Nb14S5 (Pnma): theory against experiment

Volume. Calculations give 16.45 Å³/atom with r²SCAN, 16 Å³/atom with GGA-PBEsol and 16.33 Å³/atom with r2SCAN+rVV10. Measurements give 16.24 Å³/atom (diffraction).